Co6MoNb (P-6m2, no. 187) by r²SCAN => average volume per atom 11 A^3/atom
rock salt yttrium antimonide (Fm-3m, no. 225) by PBEsol => average volume per atom 29 A^3/atom; vs lab value: volume 29.28 Å³/atom (diffraction)
barium-I, +2.4% uniaxial strain parallel to [111] by LDA => average volume per atom 51 A^3/atom; vs lab value: unstrained Ba (Im-3m): volume 63.44 Å³/atom (300 K, diffraction)
Si2GeSn (Pmm2, no. 25), +0.75% (001) biaxial strain by GFN1-xTB (tight binding) => average volume per atom 25 A^3/atom
AlGa2P3 (I-4m2, no. 119) by MS2 => average volume per atom 21 A^3/atom
MgCaK2F6 (Fm-3m, no. 225) by r²SCAN => average volume per atom 15 A^3/atom
rock salt zinc oxide (Fm-3m, no. 225) by PBEsol => average volume per atom 10 A^3/atom; vs lab value: ZnO (P63mc): volume 11.90 Å³/atom (293 K, diffraction)
WZ indium phosphide by GFN1-xTB (tight binding) => average volume per atom 27 A^3/atom; vs lab value: InP (F-43m): volume 25.03 Å³/atom (diffraction)
wurtzite zinc sulfide by PET-OMat-S (machine-learned potential) => average volume per atom 20 A^3/atom; vs lab value: volume 19.81 Å³/atom (diffraction)
AlNb2Ti (P4/mmm, no. 123) by PBEsol => average volume per atom 17 A^3/atom
MgSb2 (I4/mcm) by MACE-MPA-0 (machine-learned potential) => average volume per atom 25 A^3/atom
NbZr2TiN4 (P-6m2, no. 187) by PBEsol => average volume per atom 11 A^3/atom